Calculated properties

Within DFT (r2SCAN), palladium titanium nitride (Pd₂Ti₄N₃) (P-3m1, No. 164) is found to have a V/N of 11.6 Å3/atom.
titanium indium gallium carbide (Ti₄In₂GaC₂) (P6₃/mmc, No. 194) was studied in DFT (r2SCAN), where its V/N equals 15.2 Å3/atom.
Within r2SCAN+rVV10, actinium magnesium hafnium telluride (Ac₂MgHfTe₆) (P2₁/c, No. 14) is found to have a V/N of 32.9 Å3/atom.
Cu₃La₄Si₃I (P-6m2, No. 187) was studied in DFT (r2SCAN), where its V/N equals 24.1 Å3/atom.
Within DFT (r2SCAN), barium zirconium selenide (Ba₄ZrSe₆) (R-3c, No. 167) is found to have a V/N of 32.2 Å3/atom.
Within DFT (r2SCAN), lithium titanium nitride (Li₂TiN₂) (I4₁/acd, No. 142) is found to have a V/N of 10.8 Å3/atom.
yttrium chromium carbide (YCr₄C₄) (P4₂/nmc, No. 137) was studied in DFT (r2SCAN), where its V/N equals 10.4 Å3/atom.
When FeSb2 (Pnnm) is measured, the volume is 20.32 Å³/atom (diffraction). Within DFT (r2SCAN), FeSb2 (Pnnm) is found to have a V/N of 21.1 Å3/atom.
When CaTe2O5 (P21/c) is measured, the volume is 16.87 Å³/atom (293 K, diffraction). Within DFT (r2SCAN), CaTe₂O₅ (P2₁/c, No. 14) is found to have a V/N of 17.1 Å3/atom.
Within r2SCAN+rVV10, InSbSe3 (Pnma) is found to have a V/N of 27.1 Å3/atom.
Within DFT (LDA), hafnium cadmium thallium nitride (Hf₆Cd₄Tl₂N₃) (C2/m, No. 12) is found to have a V/N of 16.9 Å3/atom.
Al₂GeO₅ (Pnnm, No. 58) was studied in DFT (r2SCAN), where its V/N equals 11.3 Å3/atom.
palladium platinum boride (PdPtB) (P2₁2₁2₁, No. 19) was studied in DFT (r2SCAN), where its V/N equals 12.9 Å3/atom.
La₇Ni₈ScO₃₂ (P1, No. 1) was studied in r2SCAN+U, where its V/N equals 12.7 Å3/atom.
Within hybrid DFT (HSE06), lithium cadmium gallium telluride (LiCd₂GaTe₄) (I-4, No. 82) is found to have a V/N of 32.4 Å3/atom.
Bi₂P₃N₇ (P-42₁m, No. 113) was studied in DFT (r2SCAN), where its V/N equals 12.2 Å3/atom.
Within DFT (r2SCAN), zirconium ruthenium antimonide (Zr₅RuSb₃) (P6₃/mcm, No. 193) is found to have a V/N of 21.3 Å3/atom.
Measurements on GeI2 (P-6m2) find a volume of 32.94 Å³/atom (diffraction). 1T-GeI₂ was studied in r2SCAN+rVV10, where its V/N equals 35.5 Å3/atom.
Al₂MgSiN₄ (P2₁, No. 4) was studied in r2SCAN+rVV10, where its V/N equals 10.4 Å3/atom.
In experiments on SnAu (P63/mmc), the volume is 22.35 Å³/atom (diffraction). Within r2SCAN+rVV10, delta-SnAu (P6₃/mmc, No. 194) is found to have a V/N of 22.6 Å3/atom.
Within r2SCAN+rVV10, lithium indium oxide (LiInO₂) (R-3m, No. 166) is found to have a V/N of 10.8 Å3/atom.
Within DFT (PBEsol), Au₂Ir₂Os₂Zr₂Sc₃K (P4/mmm, No. 123) is found to have a V/N of 18.6 Å3/atom.
Within r2SCAN+rVV10, strontium calcium vanadium oxide (Sr₂Ca₃V₃O₁₃) (P1, No. 1) is found to have a V/N of 13.9 Å3/atom.
Within DFT (r2SCAN), barium cerium iridium oxide (Ba₃CeIr₂O₉) (P6₃/mmc, No. 194) is found to have a V/N of 14.8 Å3/atom.